Simulation summary

## Ta-Mo-Co compound TaMoCo₆ (space group P4/mmm), neutral Co vacancy (next to 8 Co and 4 Mo), 32-atom cell, from the pure elements
PET-OMat-S (machine-learned potential) results
E_f: 2.20 eV

## Ge₂O₆Sn (space group C2/c)
DFT-PBEsol results
calculated electronic band gap: 2.24 eV

## fluorite strontium fluoride
DFT (LDA) results
calculated width of the largest electronic gap close to EF: 6.893 eV
calculated E_LUMO − E_HOMO: 6.893 eV

## L21 AlCu₂Zr(110) surface, 8.7 Å film
DFT-PBE results
density of states N(E) averaged over approximately EF ± 0.2 eV: 0.492 states/eV per atom

## InSbTe₃, 2D slab
DFT-PBEsol results
remark: doubtful
E_vac − E_VBM: 4.84 eV

## SnSi2O6 (space group C2)
DFT-PBEsol results
volume per atom: 14.2 Å³ per atom

## filled skutterudite Fe₄LaP₁₂
DFT-PBEsol results
a-axis length: 7.763 angstrom
experimental value: a = 7.834 Å (single crystal, 300 K, synchrotron X-ray azimuthal scan)

## ReGe2 (space group C2/m), (100) surface, 12.0 Å film
DFT-r2SCAN results
work function: 4.72 eV

## AsGa₆Sb₅ (space group Pmm2), Hg-on-Ga substitution (site 1 of 4), 1 in 12
PET-OMat-S (machine-learned potential) results
ΔE_sub: 0.77 eV

## lithium silver chloride (Li₂AgCl₃) (space group Immm), neutral F in an interstitial position, 30-atom cell, from the pure elements
DFT-PBEsol results
E_f: -1.29 eV

## CSi₃Sn₂ (space group P3m1), neutral C on the Si site (next to 1 C), 24-atom cell
DFT-PBEsol results
density of states N(E) averaged over approximately EF ± 0.4 eV: 0.179 states/eV per atom

## platinum nickel silicide (PtNiSi) (space group I4̄m2)
PET-OMat-S (machine-learned potential) results
volume per atom: 14.1 Å³ per atom